Computed values

Compound  Symmetry  Method  Result  experimental value
PtSn  Pm-3m  DFT (PBEsol)  isotropic aggregate VP 3.232 km/s  -
platinum  Fm-3m  MACE-MPA-0 (machine-learned potential)  isotropic aggregate VP 3.914 km/s; transverse sound velocity vt of the polycrystalline aggregate 1.544 km/s; Debye temperature from elastic wave velocities 207.9 K  longitudinal speed of sound = 3.96 km/s (298 K), transverse speed of sound = 1730 m/s (293 K), Debye temperature = 225 K (fcc, 298 K)